Calculated properties

We ran HSE06 on CdSiO3 (Pmn21) (on the lattice of ZnSiO3) and found that its computed smallest direct gap is 3.243 eV. Experiment gives unstrained CdSiO3 (P21/c) a band gap of 5.1 eV (powder, 10 K, synchrotron UV-VUV luminescence excitation edge).
We ran PBEsol on ordered Sc$_{0.8}$In$_{0.2}$N (R$\bar{3}$m) (-1.5% equibiaxial strain in (0001)) and found that its energy relative to the unstrained cell is 8.166 meV/atom and its mean in-plane stress, positive in tension is -7.585 GPa.
When ordered W$_{0.25}$Mo$_{0.75}$S$_{0.75}$Te$_{1.25}$ (Pm) (under an applied pressure of 2 GPa) is calculated with PBE0@PBE, the computed band gap is 1.63 eV.
When AuSn8Sb (C222) is calculated with SCAN (remark: doubtful: it includes the strain energy of another functional's geometry), the formation energy is 0.07 eV/atom.
We ran PET-MAD-S 1.6 (machine-learned potential) on fluorite-type Ga$_{2}$Pt (Fm$\bar{3}$m) and found that its volume is 17.5 Å³/atom. In experiments on it, the volume is 17.21 Å³/atom (diffraction).
We ran PBEsol on ordered Hf$_{0.5}$Ti$_{0.5}$GeSi (F222) (+0.8% equibiaxial strain in (010)) and found that its volume is 16.2 Å³/atom.
When SnSi3C4 (P-43m) (+1% biaxial strain in the (111) plane, other dimensions held) is calculated with PBE0@PBE, the computed band gap is 3.09 eV.
When Mg$_{2}$O$_{6}$SiTi (R3) is calculated with SevenNet-0 (machine-learned potential), the lowest optical phonon at the zone centre (negative if imaginary) is 196.5 cm⁻¹.
When O$_{5}$TiW (Amm2) is calculated with LAK (remark: doubtful: it includes the strain energy of another functional's geometry), the formation energy is -2.72 eV/atom.
When Cd$_{6}$S$_{3}$SeTe$_{2}$ (P3m1) (uniaxial strain ε = +0.75% along [11$\bar{2}$0]) is calculated with PET-OMAD-S (machine-learned potential), the energy relative to the unstrained cell is 0.196 meV/atom and the uniaxial stress, positive in tension is 0.301 GPa.
We ran PBEsol on BeCdSeS (Pmm2) and found that its computed band gap is 1.52 eV.
When 2H-AgCoO$_{2}$ is calculated with PBE+U, the volume is 11.2 Å³/atom.
When TiNbSi4 (I4/mmm) is calculated with PBE, the formation energy is -0.11 eV/atom.
When Ge$_{2}$MgO$_{7}$Sr$_{2}$ (P$\bar{4}$2$_{1}$m) (uniaxial strain ε = -0.5% along [001]) is calculated with r²SCAN, the mean transverse strain is 0.117 %.
We ran PET-MAD-S 1.6+D3(BJ) (machine-learned potential) on GeO$_{6}$Si$_{2}$ (C222) (uniaxial strain ε = +1% along [010]) and found that its volume is 14.5 Å³/atom.
We ran LDA on a free-standing 2D crystal of ClNiO (lattice parameters set to CrOCl values) and found that its density of states within about 0.2 eV of the Fermi level is 0.773 states/eV per atom.
We ran PBE on InCuSn2 (P-6m2) and found that its lowest optical phonon at the zone centre (negative if imaginary) is 42.40 cm⁻¹.
We ran PBEsol on a free-standing 2D crystal of Pt$_{2}$Se$_{6}$Sn and found that its electron affinity is 4.43 eV.
When a free-standing 2D crystal of S$_{2}$W is calculated with LAK (remark: without LO-TO splitting), the highest zone-center phonon is 431 cm-1.
When AlInGa2Zn2O8 (Pm) (-1.5% uniaxial strain along [100]) is calculated with PET-OMat-S (machine-learned potential), the energy relative to the unstrained cell is 1.363 meV/atom and the uniaxial stress, positive in tension is -2.547 GPa.
When WReSe₄ (P6̄m2, no. 187) (at 3 GPa) is calculated with LDA, the magnetic moment is 0.00 μB/atom.
We ran PBE on ordered Mg$_{0.5}$Cd$_{0.25}$Zn$_{0.25}$Se (Cm) and found that its computed smallest direct gap is 1.519 eV.
When ordered W$_{0.5}$Mo$_{0.5}$N (P3m1) (P3m1 configuration, 12% heteroatomic pairs) is calculated with rSCAN, the computed band gap is 0.00 eV.
When ordered W$_{0.5}$Mo$_{0.5}$S$_{1.5}$Se$_{0.5}$ (R3m) (+3% biaxial strain in (0001), no Poisson relaxation) is calculated with rev-vdW-DF2, the energy relative to the unstrained cell is 25.90 meV/atom and the mean in-plane stress, positive in tension is 7.223 GPa.
When BaO$_{6}$PbTi$_{2}$ (P4/mmm) is calculated with MACE-MPA-0+D3(BJ) (machine-learned potential), the volume is 12.6 Å³/atom.
When Be$_{2}$P$_{2}$TaV (P$\bar{6}$m2) is calculated with MACE-MPA-0 (machine-learned potential) (remark: doubtful: it relaxed to a cell whose proportions differ from the given one's by over 8%; without LO-TO splitting), the highest zone-center phonon is 864 cm-1.
We ran PBEsol on MgFeO3 (R-3) (-1% uniaxial strain along [0001]) and found that its mean transverse strain is 0.269 %.
When MoSi4C5 (P3m1) is calculated with PBEsol, the lattice constant a is 3.093 Å, the lattice constant c is 13.10 Å, the density is 4.107 g/cm³, the mean distance to the nearest neighbour is 1.901 Å, the shortest distance from C to its first shell of neighbours is 1.886 Å and the longest distance from C to its first shell of neighbours is 2.090 Å.
When F$_{4}$KMgNa (I4mm) (-3.6% biaxial strain in (001), no Poisson relaxation) is calculated with revPBE+D3(BJ), the computed band gap is 6.97 eV.
When GeIn$_{2}$S$_{2}$Te$_{2}$ (I$\bar{4}$m2) (lattice parameters set to GeSc$_{2}$S$_{2}$Te$_{2}$ values) is calculated with PBEsol, the density of states within about 0.2 eV of the Fermi level is 0.269 states/eV per atom.
We ran r²SCAN on CdSb$_{2}$ (Pna2$_{1}$) (remark: without LO-TO splitting) and found that its highest zone-center phonon is 183 cm-1.
When GeSiTi (C2/c) (uniaxial strain ε = +0.5% along [100]) is calculated with PBEsol, the density of states within about 0.2 eV of the Fermi level is 0.368 states/eV per atom.